Compound, Space group, System, Method, Remark, Result, expt.
Nb₃CrCN₂, "I4mm, No. 107", P = 6 GPa, AM05, -, volume 11.2 Å³/atom, -
BaGdGa, Pnma, -, PBE+U, -, volume 33.6 Å³/atom, -
MnFeNiO4, Imma, at 5 GPa, DFT-PBEsol, -, lattice constant a 5.767 Å; lattice constant b 5.779 Å; lattice constant c 8.072 Å; density 5.764 g/cm³; mean distance to the nearest neighbour 1.895 Å; shortest distance from Fe to its first shell of neighbours 1.864 Å, -
Sr₂HfRuO₆, "P4/mmm, No. 123", -, SevenNet-0 (machine-learned potential), -, shear modulus (Hill average) 71.75 GPa; Young's modulus (Hill average) 186.6 GPa; elastic constant C11 275.6 GPa; elastic constant C12 92.14 GPa; elastic constant C13 94.85 GPa; elastic constant C33 284.4 GPa, -
YSc4N5, R-3m, -0.8% biaxial strain in the (10-10) plane, DFT-PBEsol, -, lattice constant a 3.218 Å; lattice constant c 39.06 Å; density 4.847 g/cm³; mean distance to the nearest neighbour 2.250 Å; shortest distance from Y to its first shell of neighbours 2.343 Å; longest distance from Y to its first shell of neighbours 2.351 Å, -
LaVO3, R-3c, -, AM05, -, net magnetic moment 0.40 μB/atom, -
Zr₂FeAu₃, "R3̄m, No. 166", -, DFT-PBEsol, doubtful, density of states within about 0.2 eV of the Fermi level 0.985 states/eV per atom, -
B20 MnSi, P213, -0.8% biaxial strain in the (001) plane, DFT-PBEsol, -, calculated band gap 0.00 eV, "unstrained MnSi (P213): band gap = 0 eV (a metal, no gap)"
2H-tungsten(IV) selenide, "P6₃/mmc, No. 194", "+1.5% shear, axes [11̄00] and [0001]", DFT-PBEsol, -, calculated band gap 0.83 eV, "unstrained WSe2 (2H, P63/mmc): band gap = 1.2 eV (bulk, indirect)"
CaAl₂HfO₆, "R32, No. 155", P = 12 GPa, MACE-MPA-0 (machine-learned potential), -, volume 9.5 Å³/atom, -
WMoO₆, "P4/mmm, No. 123", "ordering with P4/mmm symmetry, 33% of pairs unlike", DFT-PBE, -, density of states within about 0.4 eV of the Fermi level 0.131 states/eV per atom; energy relative to the Fm-3m order -1.161 meV/atom, -
WO3, Pm-3m, +1.6% biaxial strain in the (110) plane, WC, -, calculated smallest direct gap 1.436 eV, "unstrained WO3 (P21/c): smallest direct gap = 3.5 eV (direct optical gap, photoelectrochemical)"
BaPbF₄, "P4/nmm, No. 129", -, SevenNet-0+D3(BJ) (machine-learned potential), without LO-TO splitting, highest zone-center phonon frequency 397 cm-1, -
HfZrWC, "P6̄m2, No. 187", -, DFT-PBEsol, -, volume 16.0 Å³/atom, -
α′-CoFe, -, -, DFT-PBEsol, -, volume 11.0 Å³/atom, volume = 11.66 Å³/atom (diffraction)
RuRh₂CoAl₄, "P4mm, No. 99", (001) in-plane biaxial strain of -0.75%, DFT-r2SCAN, -, "density of states within about 0.2 eV of the Fermi level 0.261 states/eV per atom; energy relative to the unstrained cell 1.826 meV/atom; mean in-plane stress, positive in tension -3.080 GPa", -
TaMo₂CuAl₇, "Cm, No. 8", -, DFT-PBEsol, -, formation energy -0.23 eV/atom, -
Mn2CrCo, Pmm2, -, DFT-PBE, -, volume 10.8 Å³/atom, -
GaAlNSb, "R3m, No. 160", -, DFT-PBE, -, lowest optical phonon at the zone centre (negative if imaginary) 48.81 cm⁻¹, -
antiperovskite Mn3InC, Pm-3m, -, DFT-PBE, -, "density of states within about 0.2 eV of the Fermi level 1.049 states/eV per atom; spin polarisation near the Fermi level -54.63 %; largest spin moment on one atom 2.079 μB; Drude plasma energy (mean over directions) 2.386 eV; resistivity times mean free path, ρλ (mean over directions) 13.27 10⁻¹⁶ Ω m²", -
SnPb₄S₄Se, "R3m, No. 160", -, rev-vdW-DF2, -, calculated smallest direct gap 0.180 eV, -
SnSi3O8, Pmm2, -, DFT-PBE, -, density 4.997 g/cm³; mean distance to the nearest neighbour 1.811 Å; lattice constant a 6.216 Å; lattice constant b 6.227 Å; lattice constant c 5.683 Å, -
HfVN₂, "P6̄m2, No. 187", (0001) in-plane biaxial strain of -1.2%, DFT-PBEsol, -, strain normal to the (0001) plane 0.615 %, -
W3MoSi8, Immm, -, DFT-PBEsol, -, lattice constant a 4.527 Å; lattice constant b 7.820 Å; lattice constant c 9.055 Å; density 9.035 g/cm³; mean distance to the nearest neighbour 2.593 Å, -